Calculated properties

Q: What does revTPSS give for sodium bromate (space group P2_13)?
A: The bulk modulus is 24 GPa.
Experiment gives it a bulk modulus of 30.8 GPa (298 K, adiabatic).

Q: What does optB88-vdW give for BaTiSi3O9 (space group P-6c2)?
A: The bulk modulus is 115 GPa.
As measured, it has a bulk modulus of 117.9 GPa (benitoite, low-pressure hexagonal, single crystal, single-crystal X-ray diffraction compression).